Simulation summary

* CrS4Ta (P-6m2, #187), at p = 0.5 GPa: rev-vdW-DF2 density of states within about 0.2 eV of the Fermi level 0.432 states/eV per atom
* InGa3S4 (P3m1): rev-vdW-DF2 computed smallest direct gap 1.188 eV
* Co2Ru2TaTi (Imm2, #44), (010) in-plane biaxial strain of -4.5%, no out-of-plane cell relaxation: SevenNet-l3i5 (machine-learned potential) energy relative to the unstrained cell 94.60 meV/atom, mean in-plane stress, positive in tension -27.47 GPa
* CaZn4Cu (Cmmm), +1.5% biaxial strain in the (001) plane: DFT (PBEsol) longest distance from Ca to its first shell of neighbours 3.370 Å, strain normal to the (001) plane -0.763 %
* elemental manganese (Im-3m, #229): DFT (PBEsol) volume 10 Å³/atom [measured: Mn (I-43m): volume 12.20 Å³/atom (diffraction)]
* barium fluosilicate (P2/m, #10): HSE06 hybrid DFT computed band gap 4.1 eV
* TiSeTe, sheet: DFT (PBE) (remark: without LO-TO splitting) highest zone-center phonon 298 cm-1
* HgCdCl4, sheet: vdW-DF computed band gap 2.9 eV
* MoReTe4 (P-6m2, #187): r2SCAN meta-GGA magnetic moment 0.2 μB/atom
* boron orthophosphate (C2, #5): PBE0@PBE computed band gap 6.7 eV
* BiGa4Sb3 (Cc, #9): PET-OMat-S+D3(BJ) (machine-learned potential) shear modulus (Hill average) 25.44 GPa, Young's modulus (Hill average) 64.61 GPa, highest zone-centre vibration of the computed cell 215.0 cm⁻¹, energy relative to the Pm order -0.128 meV/atom
* CeFeIrP2 (I-4m2): PET-OMat-S (machine-learned potential) formation energy -0.9 eV/atom
* Ca2OCl2 (Cmmm): DFT-LDA electron effective mass 0.80 m_e
* orthorhombic ZnGeN2 (Pna21), +1% biaxial strain in the (001) plane: HSE06@PBE computed band gap 2.9 eV [measured: unstrained ZnGeN2 (Pna21): band gap 3.42 eV (powder)]
* Au2CuSn3 (C2/m), +1% uniaxial strain along [010]: DFT (PBE) (remark: doubtful) energy relative to the unstrained cell 0.074 meV/atom
* SrCaBr4 (P4/nmm): r²SCAN+rVV10 computed smallest direct gap 4.034 eV
* Ga3P2As (P3m1): DFT (PBEsol) computed band gap 1.2 eV
* barium iron tantalate (P4/mmm, #123): WC (remark: not the ground state) density of states within about 0.2 eV of the Fermi level 0.239 states/eV per atom, spin polarisation near the Fermi level -55.29 %, largest spin moment on one atom 3.463 μB
* Nb2PdS6, sheet, ε_biax = +1% in plane: MACE-MPA-0 (machine-learned potential) energy relative to the unstrained cell 2.673 meV/atom, mean in-plane stress, positive in tension 1.257 N/m
* C5Hf4Ta (R-3m, #166), biaxial ε∥ = +2%, (10-10) plane: PET-OMAD-S (machine-learned potential) energy relative to the unstrained cell 14.18 meV/atom, mean in-plane stress, positive in tension 9.471 GPa
* LiNbO3-type magnesium metasilicate, uniaxial strain ∥ [0001]: +3%, transverse dimensions constant: DFT (PBE) mean distance to the nearest neighbour 1.823 Å, shortest distance from Mg to its first shell of neighbours 2.029 Å, longest distance from Mg to its first shell of neighbours 2.128 Å
* AuGeSc (P6_3mc, #186), at p = 5 GPa: DFT (PBE) (remark: doubtful) density of states within about 0.2 eV of the Fermi level 0.185 states/eV per atom
* Er2Mn8Nd5Si10 (Cmmm, #65): DFT (PBE) formation energy -0.5 eV/atom
* Li3S2Se (P4/mmm, #123): MACE-MPA-0 (machine-learned potential) formation energy -0.7 eV/atom